Computed values

According to LDA, a sheet of Bi3Sb3Se3Te2S4 has an electron affinity of 5.16 eV. At the PBEsol level, MoW$_{2}$C$_{3}$ (R32) shows a near-Fermi-level density of states (DOS, window half-width ≈ 0.4 eV) of 0.180 states/eV per atom. At the SevenNet-0 (machine-learned potential) level, a Ti$_{\mathrm{Hf}}^{×}$ center (site 1 of 4) in Hf$_{4}$TiC$_{2}$N$_{3}$ (Cm) (30-atom simulation cell, with respect to the elemental phases) shows an E$_{f}$ of 0.32 eV. At the rVV10 level, a sheet of Ge2NBr (Pmn21) (1 layer) shows a valence band maximum below the vacuum level of 5.67 eV. At the PBEsol level, SnSi$_{3}$O$_{8}$ (C2) shows an E$_{form}$ of -2.47 eV/atom. According to HSE06@PBE, Cd$_{2}$SSe (P3m1) has a calculated max. energy gap near E$_{F}$ of 1.550 eV and a calculated energy gap between occupied and unoccupied states of 1.550 eV. Experimentally, SrTiO3 (Pm-3m) has a volume of 11.91 Å³/atom (diffraction). At the PBE level, SrTiO$_{3}$ (R3m) shows a V/N of 12.3 A^3/atom. At the r2SCAN level, GaAlPAs (P3m1) shows a V/N of 21.6 A^3/atom. According to r2SCAN, a (0001)-oriented InC surface (P6$_{3}$/mmc) (slab thickness = 12.5 Å) (remark: doubtful: it includes the strain energy of another functional's geometry) has a surface energy of 0.45 J/m2. At the PBE+D3(BJ) level, a two-dimensional structure of BiSbSeTe$_{2}$ (R3m) (1-layer-thick film) (remark: doubtful) shows a valence band maximum below the vacuum level of 4.96 eV. Experiment gives Nb (Im-3m) a mean surface energy of 2.1 J/m² (high temperature, near melting point). According to MS2, a (001)-oriented body-centered cubic Nb surface (slab thickness = 19.6 Å) (remark: doubtful: it includes the strain energy of another functional's geometry) has a surface energy of 2.66 J/m2. According to TPSS, a H$_{\mathrm{C}}$ center (next to 4 C) in SiC (Pmm2) (biaxial ε$_{∥}$ = +2.4% on (010), doping level 1/16) has a near-Fermi-level density of states (DOS, window half-width ≈ 0.4 eV) of 0.211 states/eV per atom.